[DSH] SiI3At (Pmn21), at p = 6 GPa: calculated min. direct gap = 2.302 eV
[PBE0] Ca2AsI (P3m1): calculated min. direct gap = 3.536 eV
[CAM-B3LYP] C5H4N2O3S2 (P-1), -2.4% biaxial strain in the (001) plane: calculated min. direct gap = 6.130 eV
[HSE06@PBE] SnZrSe2S2 (P-4), (110) plane strained biaxially by +1.6%: calculated min. direct gap = 2.046 eV
[GW (G0W0 from HSE06)] KMnSb (P4/nmm): calculated min. direct gap = 1.800 eV
[hybrid DFT (HSE06)] BiLi9Sb2 (Immm), (001) plane strained biaxially by -1.5%: calculated min. direct gap = 1.131 eV, hole effective mass (harmonic mean over directions) = 0.254 m₀, energy difference ΔE with respect to the unstrained lattice = 2.363 meV atom⁻¹, avg. in-plane stress (+ = tension) = -1.477 GPa
[HSE06@PBE] ordered GaTe0.5Se0.5 (P63mc), (0001) plane strained biaxially by -0.8%: calculated min. direct gap = 1.250 eV; vs lab value: GaTe0.5Se0.5 (alloy, monoclinic, C2/m): band gap 1.8 eV (nanostructure, photoluminescence)
[DFT (r2SCAN)] GaInPAs (Pmm2): calculated min. direct gap = 0.718 eV